DFT results

r2SCAN+rVV10 predicts that PtPdCdIn (space group Pmmm) (remark: doubtful) has a Fermi-surface average of v_F of 8.253 10⁵ m/s.
HSEsol gives NiRhF6 (space group P312) a theoretical electronic band gap of 1.77 eV.
SevenNet-0+D3(BJ) (machine-learned potential) gives InAl4N2P3 (space group R3m) (biaxial ε_∥ = +2%, (0001) plane) a V/N of 17.4 Å³ per atom.
r²SCAN gives TaW3Pt2 (space group Cmmm) (remark: doubtful: two programs disagree under PBEsol) a cell parameter along the c axis of 12.91 Å.
HSE predicts that SrPtH4 (space group Immm) has a theoretical electronic band gap of 2.48 eV.
optPBE-vdW predicts that Ni2Cu7 (space group Immm) (lattice fixed to that of Ag2Cu7) has a DOS within ~0.2 eV of E_F of 0.713 states/eV per atom, a spin polarisation near the Fermi level of -39.28 % and a largest local magnetic moment (spin contribution) of 0.329 μB.
HLE16 gives CdHgZn4S6 (space group P3m1) an electron effective mass m* of 0.33 m0.
GGA-PBEsol predicts that Co2MnPd (space group P4/nmm) has a bulk modulus of 191 GPa.
rVV10 gives C14H8N2Se3 (space group Pca2_1) an electron effective mass m* of 2.58 m0.
r²SCAN predicts that Co2PtPd (space group P4/mmm) (opposite spins on successive (100) layers) has a V/N of 13.4 Å³ per atom.
PBEsol+D3(BJ) predicts that Sn3S2Se4 (space group P3m1) (remark: doubtful: it includes the strain energy of another functional's geometry) has an energy measured from that of the P-3m1 ordering with an unlike-pair fraction of 33% of -0.401 meV atom⁻¹.
GGA-PBEsol gives Na2AgCoCl6 (space group P-3m1) a theoretical lowest direct bandgap of 0.905 eV.
In the lab, unstrained PtSn (B8_1, P63/mmc) shows a band gap of 0 eV (a metal, no gap). HSE gives NiAs-type PtSn (space group P6_3/mmc) (+1.2% [11-20]/[1-100] shear strain) a theoretical electronic band gap of 0.00 eV.
r2SCAN+D3(BJ) predicts that Zr3Se2 (space group I4/mmm) (P = 1.5 GPa) has a DOS within ~0.2 eV of E_F of 0.333 states/eV per atom.
LDA predicts that AgInMnTe2 (space group I-4m2) has a largest local magnetic moment (spin contribution) of 3.902 μB.
GGA-PBEsol gives CuWO3F2 (space group P21/m) (at 4 GPa) a magnetic moment of 0.14 Bohr magnetons per atom.
PBEsol+DMFT gives FeMn2Ni (space group P2/m) (on the lattice of FePd2Ni) a largest persistent d-electron local moment in the paramagnet of 3.422 μB and a largest instantaneous d-shell magnetic moment of 3.610 μB.
In the lab, S (orthorhombic S8, Fddd) at ambient pressure shows a highest zone-centre phonon of 470 cm⁻¹ (powder, Raman). rVV10 predicts that S (space group I4/mmm) (P = 3 GPa) (remark: without LO-TO splitting) has a top zone-centre optical mode of 708 cm-1.
SevenNet-0 (machine-learned potential) predicts that Sc4Bi3Se (space group Pm-3m) (Immm configuration, 50% heteroatomic pairs) has an arithmetic mean of the Voigt and Reuss shear moduli of 22.83 GPa, a Young's modulus (Voigt–Reuss–Hill average) of 61.32 GPa, a frequency of the highest optical mode at Γ in the computed cell of 180.8 cm-1, an energy per atom referenced to the Cmmm atomic arrangement of 57.45 meV atom⁻¹, a Voigt-Reuss-Hill Poisson ratio ν_VRH of 0.343 and a v_L (polycrystal) of 3.660 km s⁻¹.
r²SCAN gives Mg2Pt2Si3 (space group C2/m) a ΔH_f of -0.55 eV atom⁻¹.
rSCAN gives Na2CdBr4 (space group Cmmm) (-2.25% [001] uniaxial strain, lateral dimensions fixed) an electron effective mass m* of 0.38 m0.
LDA predicts that NaCu2VS4 (space group P-42m) (+1.2% uniaxial strain parallel to [110]) has a theoretical electronic band gap of 0.85 eV.
HSE predicts that Pb4S2SeTe (space group R3m) (R3m order with 10% unlike pairs) (remark: doubtful: it includes the strain energy of another functional's geometry) has an energy measured from that of the R-3m ordering with an unlike-pair fraction of 40% of -0.840 meV atom⁻¹.
MS-B86bl gives Cu2MnGa (space group Fm-3m) (collinear uudd ordering) (remark: doubtful) an energy relative to the ferromagnetically initialized state of 88.68 meV per Mn atom.
GGA-PBEsol predicts that In4AlAsSb4 (space group R3m) (-1.5% biaxial strain in the (0001) plane) has a V/N of 31.5 Å³ per atom.
MACE-MPA-0 (machine-learned potential) predicts that MnGaSi (space group Pnma) has a V/N of 12.4 Å³ per atom.
HSE predicts that Zr2CoPtCu2Al2 (space group P-4m2) has a ΔH_f of -0.56 eV atom⁻¹.
rSCAN gives TaNb3N4 (space group P2_1/m) (P = 12 GPa) (remark: doubtful: the cells may differ in a second way, such as a distortion that only some of them made, so their differences needn't come from the stated change) a DOS within ~0.4 eV of E_F of 0.342 states/eV per atom.
r2SCAN+D3(BJ) gives Pd2SnS6 (space group C2/m) (lattice fixed to that of Pd2GeS6) a m_h* (harmonic average over directions) of 0.891 m0 and a median energy of optical excitations of 2.616 eV.
GGA-PBEsol predicts that InGa6Sb7 (space group R3m) has a V/N of 29.4 Å³ per atom.
r²SCAN predicts that Pb2MgSn2Se5 (space group R-3m) has a V/N of 26.9 Å³ per atom.
In experiments on C20H17ClN2O4 (P1) at ambient pressure, the volume is 10.29 Å³/atom (296 K, diffraction). rVV10 gives C20H17ClN2O4 (space group P1) (P = 3 GPa) a V/N of 8.5 Å³ per atom.